Computed values

monoclinic ordered Ge$_{1.5}$Si$_{1.5}$N$_4$ in Cc, no. 9 / r2SCAN / mean atomic volume 11.4 Å3/atom
wurtzite GaSb in P6$_3$mc, no. 186 / PBE / mean atomic volume 30.0 Å3/atom
tetragonal Ba$_2$SnTiO$_6$ in P4/mmm, no. 123, (001) in-plane biaxial strain of +4.5% / rigid-ion Morse (force field) / mean atomic volume 14.1 Å3/atom
epsilon-TiH$_2$ / rev-vdW-DF2 / mean atomic volume 7.1 Å3/atom [measured: volume 7.25 Å³/atom (diffraction)]
ZrTaCl6 in Fm-3m / PBE / mean atomic volume 29.5 Å3/atom
hexagonal Ta$_5$P$_6$ in P6$_3$/mcm, no. 193, (10$\bar{1}$0) in-plane biaxial strain of +2.25% / PBEsol / mean atomic volume 16.8 Å3/atom
monoclinic ordered In$_{0.75}$Al$_{0.25}$P$_{0.5}$As$_{0.5}$ in Cm, no. 8, (100) in-plane biaxial strain of +3% / PBEsol / mean atomic volume 26.3 Å3/atom
tetragonal ordered In$_{0.5}$Ga$_{0.5}$Bi in P4/mmm, no. 123, (001) in-plane biaxial strain of +1.5% / PET-OMat-S (machine-learned potential) (remark: doubtful: it relaxed to a cell whose proportions differ from the given one's by over 8%) / mean atomic volume 28.8 Å3/atom